At the MS2 level, an atomically thin sheet of NbWS4 (isotropic in-plane strain of +1.2%) shows a near-Fermi-level density of states (DOS, window half-width ≈ 0.2 eV) of 0.402 states/eV per atom.
At the DFT-r2SCAN level, rock-salt ScN (Fm-3m) shows a bulk modulus B_0 of 214 GPa. In the lab, ScN (Fm-3m) shows a bulk modulus of 221 GPa (powder, synchrotron XRD in a diamond anvil cell to 53.9 GPa).
According to DFT-PBE, WC-type TaC has a V/N of 12 Å3/atom. In the lab, TaC (Fm-3m) shows a volume of 11.04 Å³/atom (diffraction).
According to DFT-r2SCAN, monoclinic BaCoAlF7 (C2/c) has a magnetic moment of 0.3 μB per atom.
According to DFT-PBE, orthorhombic Li2SrTaNbSe7 (Cmmm) has a calculated energy band gap of 0.0 eV.
At the PBE+D3(BJ) level, monoclinic Mo4Se3Te5 (Pm) (+2% biaxial (001) strain at constant perpendicular cell length) shows a ⟨d_NN⟩ of 2.635 Å, a minimum distance from Te to its nearest neighbors of 2.697 Å and a longest center-to-vertex distance in the Te coordination polyhedron of 2.835 Å.
According to DFT (LDA), orthorhombic tridymite (SiO2) (C2221) (-1% uniaxial strain along [010]) (remark: doubtful) has a directionally averaged hole effective mass (harmonic mean) of 2.215 m0.
According to DFT-PBE, orthorhombic AlTaO4 (Cmmm) ((100) plane strained biaxially by -1%) (remark: without LO-TO splitting) has a highest-frequency Γ mode without LO–TO splitting of 833 cm-1.
According to DFT-r2SCAN, SrCaAsCl (Pmmm) has a ΔH_f of -1.9 eV/atom.
At the LDA (VWN) level, tetragonal Mn2Co3Au3 (P-4m2) shows a magnetic moment of 1.5 μB per atom.
At the DFT-r2SCAN level, rhombohedral Nb3MoO6 (R3) ((0001) plane strained biaxially by +0.5%) shows a near-Fermi-level density of states (DOS, window half-width ≈ 0.2 eV) of 0.660 states/eV per atom, an E(ε) − E(0) of 0.523 meV per atom and an average in-plane stress (tensile positive) of 1.549 GPa.
At the SCAN level, B2 NiAl (Pm-3m) (at 8 GPa) shows a calculated energy band gap of 0.0 eV. In the lab, NiAl (CsCl structure, Pm-3m) at ambient pressure shows a band gap of 0 eV (metallic, no gap).